Calculated properties

1. stishovite (SiO2) (space group P42/mnm): DFT (PBE) shear modulus 199.8 GPa, Young's modulus 480 GPa [experimental value: shear modulus 220 GPa (stishovite), Young's modulus 536.2 GPa (single crystal, Hill average of measured single-crystal constants)]
2. RbSnBr3 (space group Pnma): r2SCAN meta-GGA bulk modulus 19 GPa
3. anti-Ruddlesden–Popper Ba4As2O (space group I4/mmm, No. 139): r2SCAN meta-GGA volume 33 Å³ per atom
4. MnS3 (space group Pnnm, No. 58): DFT (PBE) volume 17 Å³ per atom
5. RhBC3N3(CN) (space group Amm2, No. 38): r2SCAN meta-GGA density 3.01 g/cm³, energy above competing phases 485 meV/atom, cohesive energy 5.92 eV/atom
6. Mg4O(SO4)3 (space group P-43m, No. 215): HSE06 hybrid DFT calculated least direct gap 7.05 eV
7. LiHf2Mn3P3 (space group Amm2, No. 38): DFT (PBEsol) formation energy -0.8 eV per atom
8. Be4Al5Mo3O16 (space group Pm, No. 6): r2SCAN+U bulk modulus 222 GPa
9. SrTiTeO6 (space group P312, No. 149): HSE06 hybrid DFT formation energy -2.3 eV per atom
10. Ni5V2O10F2 (space group P-1, No. 2): r2SCAN+rVV10 density 4.90 g/cm³, cohesive energy 5.23 eV/atom
11. Rb4ZnFe2GeS8 (space group P2, No. 3): r2SCAN meta-GGA net magnetic moment 0.0 μB per atom
12. K3Mn2Pd2F12 (space group P1): r2SCAN+U (remark: the magnetic order is undecided) largest atomic moment 4.00 μB, magnetisation 0.36 T, size of the spin polarisation at Fermi level 100 %, lead of parallel spins over the best other order 0.1 meV per magnetic atom
13. Sc2CF2 (space group P-3m1, No. 164): r2SCAN meta-GGA formation energy -2.7 eV per atom
14. SrFe2S3 (space group Pm): r2SCAN meta-GGA largest atomic moment 3.10 μB, magnetisation 0.00 T, lead of parallel spins over the best other order -191 meV per magnetic atom
15. hexagonal CoNiP (space group P-62m): r2SCAN meta-GGA density 7.81 g/cm³, energy above competing phases -35 meV/atom, cohesive energy 4.76 eV/atom, states at Fermi level 0.28 per eV per atom
16. Re3OsIrAl5 (space group P4mm, No. 99): r2SCAN meta-GGA density 12.83 g/cm³, cohesive energy 6.05 eV/atom, states at Fermi level 0.41 per eV per atom
17. NbReO6 (space group R3): r2SCAN+U formation energy -2.3 eV per atom
18. CoBe4C (space group Cmcm, No. 63): r2SCAN meta-GGA (remark: the magnetic order is undecided) largest atomic moment 1.04 μB, magnetisation 0.23 T, size of the spin polarisation at Fermi level 6 %, lead of parallel spins over the best other order 0.0 meV per magnetic atom
19. Ti2HgCBi2 (space group P63/mmc): r2SCAN meta-GGA volume 21 Å³ per atom
20. RbLuMg3Se5 (space group P63mc, No. 186): Slack's formula on r2SCAN+rVV10's elastic constants lattice thermal conductivity at 300 K by Slack's formula 1.0 W/(m K)
21. CrTiTaO6 (space group P42nm, No. 102): r2SCAN+U bulk modulus 235 GPa
22. SbF3 (space group Ama2, No. 40): PBE+D3 formation energy -2.3 eV per atom [experimental value: formation enthalpy -217.2 kcal/mol (298 K)]
23. AsO2 (space group Pnma, No. 62): r2SCAN+rVV10 volume 13 Å³ per atom [experimental value: volume 13.63 Å³/atom (diffraction)]
24. MnAs2 (space group I212121, No. 24): r2SCAN meta-GGA spin polarisation of a current along its best direction 0.0 %, largest altermagnetic splitting 0.00 eV, mean altermagnetic splitting 0.000 eV, lead of the best altermagnetic order over the best other -7.8 meV per magnetic atom